Computed values

chalcopyrite CdSnP2, shear strain of +5.4% between the [110] and [001] directions | DFT-LDA (remark: doubtful: the gap is so narrow that the bands may be crossed or inverted) | theoretical E_g^dir: 0.095 eV [observed: unstrained CdSnP2 (I-42d): band gap = 1.16 eV (300 K, reflectance spectra)]
Rb2CaSe2O8 (R-3m) | DSH | theoretical E_g^dir: 8.605 eV
C2H4FNS (P-1) | mBEEF | theoretical E_g^dir: 3.322 eV
Cd2Zn4STe2Se3 (Cm), (001) plane strained biaxially by -3% | B1WC | theoretical E_g^dir: 1.653 eV
Ca2BiI (R-3m), keeping the Sr2BiI lattice | GW (G0W0 from HSE06) | theoretical E_g^dir: 2.014 eV
InAlN2 (P-4m2), at 2 GPa | PBE0@PBE | theoretical E_g^dir: 2.897 eV [observed: Al0.5In0.5N (alloy, wurtzite, P63mc): optical gap = 2.56 eV (film, sputtered on sapphire, degenerate n-type 10^20-10^21 cm-3, Burstein-Moss shifted)]
In6BSb7 (R3) | evGW@r²SCAN | theoretical E_g^dir: 0.274 eV
C4H4O2 (P21) | GW (G0W0 from PBEsol) | theoretical E_g^dir: 6.852 eV
X2 phase Y2SiO5, (001) plane strained biaxially by +2% | HSE06 hybrid DFT | theoretical E_g^dir: 6.371 eV [observed: unstrained Y2SiO5 (C2/c): optical gap = 6.69 eV (8 K)]
AgSeO3 (P21/m), keeping the AgTeO3 lattice | EV93 | theoretical E_g^dir: 0.667 eV
Sb4TeSe3Cl4 (P3m1), -1.6% biaxial strain in the (0001) plane | r²SCAN+D3(BJ) | theoretical E_g^dir: 1.285 eV
α-CdP2 | Hartree-Fock | theoretical E_g^dir: 7.997 eV [observed: CdP2 (P43212): band gap = 2.02 eV (single crystal, 293 K)]
Al2CuAgO4 (P-6m2) | evGW0@r²SCAN | theoretical E_g^dir: 2.681 eV
C4H10Se (P1), +1.5% biaxial strain in the (010) plane, other dimensions held | DD-r²SCANH | theoretical E_g^dir: 6.723 eV
SnGe2Te3 (P21/m) | HSE06 hybrid DFT | theoretical E_g^dir: 0.186 eV
Cd2Zn4S2TeSe3 (Cm), under uniaxial strain of +2% in the [001] direction | GGA-PBEsol | theoretical E_g^dir: 0.646 eV